When MnO3Pb in R-3 is calculated with vdW-DF2, the largest spin moment on one atom is 2.618 μB.
We ran PBEsol0 on AcCuO6Te in P312 and found that its largest spin moment on one atom is 1.020 μB.
We ran rVV10 on CuO3Se in P-1 (at p = 6 GPa) (remark: not the ground state) and found that its largest spin moment on one atom is 0.594 μB. When CuO3Se (monoclinic, P21/c) at ambient pressure is measured, the ordered moment is 0.46 μB (for Cu, 1.5 K, neutron diffraction).
When Fe3CoMn2 in P4/mmm is calculated with PBEsol+SOC (remark: doubtful), the largest spin moment on one atom is 1.596 μB and the largest orbital moment on one atom, in size is 0.041 μB.